DFT (r2SCAN) predicts that Bi7CdO6Cl11 (P-1) has an E_form of -1.32 eV per atom. DFT (r2SCAN) gives cesium silicofluoride (Fm-3m) an E_form of -3.43 eV per atom. Experiment gives Cs2SiF6 (Fm-3m) a formation enthalpy of -2801 kJ/mol (298 K). DFT (r2SCAN) gives KHgF3 (R3m) an E_form of -2.15 eV per atom. r²SCAN+rVV10 predicts that La2PtAu (Fm-3m) has an E_form of -0.95 eV per atom. r²SCAN+rVV10 gives caesium lead bromide (R-3) an E_form of -1.43 eV per atom. DFT (r2SCAN) gives CsCl-type PdBe an E_form of -0.58 eV per atom. DFT (r2SCAN) predicts that SmCo2Ni2Sb (Cmmm) has an E_form of -0.25 eV per atom. DFT (r2SCAN) predicts that Ba2ZnGe2OSe2S4 (P-421m) has an E_form of -1.42 eV per atom. DFT (r2SCAN) predicts that Ag11Sb (P-3m1) has an E_form of 0.03 eV per atom. r²SCAN+rVV10 predicts that lithium zirconium nitride (P-3m1) has an E_form of -1.35 eV per atom. DFT (r2SCAN) predicts that Rb2GeTeO6 (R3) has an E_form of -1.60 eV per atom. DFT (r2SCAN) gives Ca2Al2O5 (Ima2) an E_form of -3.31 eV per atom. As measured, Ca2Al2O5 (phase not stated) has a formation enthalpy of -707 kcal/mol, or -3.41 eV/atom (298 K). DFT (r2SCAN) predicts that phosphoryl nitride (P2_12_12_1) (spin-paired calculation) has an E_form of -1.27 eV per atom. Experimentally, PON (alloy, I-42d) has a formation enthalpy of -371.7 kJ/mol (298 K, high-temperature solution calorimetry in sodium molybdate melt). DFT (r2SCAN) predicts that MgNiGe (Pnma) has an E_form of -0.36 eV per atom. DFT (r2SCAN) predicts that Zn2CO4 (Pnma) has an E_form of -1.43 eV per atom. DFT (r2SCAN) gives RbTl(IO3)2 (R3m) an E_form of -0.78 eV per atom. DFT (r2SCAN) predicts that MgIr3 (Imm2) has an E_form of -0.28 eV per atom. DFT (r2SCAN) gives cubic K2SiF6 (Fm-3m) an E_form of -3.42 eV per atom. In the lab, K2SiF6 (Fm-3m) shows a formation enthalpy of -2956 kJ/mol (298 K). DFT (r2SCAN) predicts that Mg2Cu2GaAl (Cmcm) has an E_form of -0.22 eV per atom. r²SCAN+rVV10 predicts that GdSBr (Pmmn) has an E_form of -2.25 eV per atom. r²SCAN+D4 gives GaAlS3 (C2/m) an E_form of -1.02 eV per atom. DFT (r2SCAN) predicts that Ta4Si3As5 (P-42m) has an E_form of -0.48 eV per atom. DFT-PBEsol gives LiYPtSn (F-43m) an E_form of -0.95 eV per atom. DFT (r2SCAN) predicts that LaPtSi3 (I4mm) has an E_form of -0.88 eV per atom.